Computed values

formula  symmetry  system  theory  result  experiment
Cs2PtH6  Fm-3m, cubic  -  vdW-DF  isotropic Poisson ratio (VRH) 0.325; aggregate compressional wave velocity V_P 2.287 km/s; isotropic aggregate V_S 1.163 km/s; Θ_D (elastic) 140.6 K  -
RbPbBr3  Pm-3m, cubic  at a pressure of 2 GPa  LDA  isotropic Poisson ratio (VRH) 0.369  -
NiB  Pm-3m, cubic  -  PBEsol  isotropic Poisson ratio (VRH) 0.375; aggregate compressional wave velocity V_P 7.459 km/s; isotropic aggregate V_S 3.332 km/s; Θ_D (elastic) 565.9 K  -
B20 RuSi  -  -  PBEsol  isotropic Poisson ratio (VRH) 0.294; aggregate compressional wave velocity V_P 6.746 km/s; isotropic aggregate V_S 3.644 km/s; Θ_D (elastic) 516.4 K  -
rock-salt AgBr  Fm-3m  -  PBEsol  isotropic Poisson ratio (VRH) 0.407; aggregate compressional wave velocity V_P 3.125 km/s; isotropic aggregate V_S 1.240 km/s; Θ_D (elastic) 147.2 K  Poisson's ratio 0.401 (isotropic-solid value), longitudinal speed of sound 3.06 km/s (low temperature, LA phonon velocity near zone centre), Debye temperature 144 K (298 K, calorimetric, room temperature fit)
cubic ScN  -  -  LDA  isotropic Poisson ratio (VRH) 0.191; aggregate compressional wave velocity V_P 9.999 km/s; isotropic aggregate V_S 6.183 km/s; Θ_D (elastic) 916.3 K  Debye temperature 721 K
rock-salt KI  -  -  LDA  isotropic Poisson ratio (VRH) 0.292; aggregate compressional wave velocity V_P 2.759 km/s; isotropic aggregate V_S 1.495 km/s; Θ_D (elastic) 145.3 K  Poisson's ratio 0.29 (polycrystal, 298 K), longitudinal speed of sound 2.623 km/s, transverse speed of sound 1.371 km/s (NaCl structure, polycrystal, derived from elastic constants and density, VRH average), Debye temperature 131 K (single crystal)
HfTa3C4  Pm-3m, cubic  -  PBE  isotropic Poisson ratio (VRH) 0.204; aggregate compressional wave velocity V_P 6.573 km/s; isotropic aggregate V_S 4.006 km/s; Θ_D (elastic) 583.8 K  -
Sn3N4  I-43d, cubic  -  PBEsol  isotropic Poisson ratio (VRH) 0.277; Vickers hardness predicted by an empirical model 6.053 GPa  Sn3N4 (Fd-3m): nanoindentation hardness 13 GPa (polycrystal, load 0.003 N, nanoindentation)
K2TeCl6  Fm-3m  on the lattice of Tl2TeCl6  LDA  isotropic Poisson ratio (VRH) 0.317; aggregate compressional wave velocity V_P 3.640 km/s; isotropic aggregate V_S 1.885 km/s; Θ_D (elastic) 213.6 K  -